Calculated properties

[optB86b-vdW] LuNiC₂ (Amm2): volume per atom = 11 A^3/atom
[optB88-vdW] C15 ZrZn₂: volume per atom = 17 A^3/atom [observed: volume 16.86 Å³/atom (diffraction)]
[BLYP] CeB₆ (Pm-3m): volume per atom = 10 A^3/atom [observed: volume 10.12 Å³/atom (165 K, diffraction)]
[HSEsol] HoPt₃ (Pm-3m): volume per atom = 16 A^3/atom [observed: volume 16.78 Å³/atom (diffraction)]
[MS2] tetragonal perovskite PbTiO₃: volume per atom = 13 A^3/atom [observed: volume 12.66 Å³/atom (90 K, diffraction)]
[LAK] Ba4Ga4SnSe12 (P-421c): volume per atom = 31 A^3/atom [observed: volume 28.69 Å³/atom (153 K, diffraction)]
[B3LYP] brown phase BaNd₂CuO₅: volume per atom = 15 A^3/atom [observed: volume 14.49 Å³/atom (diffraction)]
[rVV10] Na₂CdGe₂S₆ (Cc): volume per atom = 24 A^3/atom [observed: volume 23.99 Å³/atom (296 K, diffraction)]
[BLYP] CePt₂ (Fd-3m): volume per atom = 21 A^3/atom
[PBE+D3] CdFe₂O₄ spinel ferrite: volume per atom = 12 A^3/atom
[rev-vdW-DF2] β-NaFeO2-type LiInS₂: volume per atom = 23 A^3/atom [observed: volume 22.43 Å³/atom (diffraction)]
[r2SCANh] Ba₃NiTa₂O₉ (P-3m1): volume per atom = 13 A^3/atom [observed: volume 13.53 Å³/atom (diffraction)]
[RPBE] D024 TiPd₃ (P6₃/mmc): volume per atom = 16 A^3/atom [observed: TiPd3 (Pm-3m): volume 13.94 Å³/atom (diffraction)]
[RPBE] Na2Be4(B2O5)(BO3)2 (P1): volume per atom = 10 A^3/atom
[r2SCANh] orthorhombic CrB: volume per atom = 8 A^3/atom [observed: volume 8.50 Å³/atom (diffraction)]
[MS2] Mn₂ZnAs₂ (P-3m1): volume per atom = 19 A^3/atom [observed: volume 19.13 Å³/atom (diffraction)]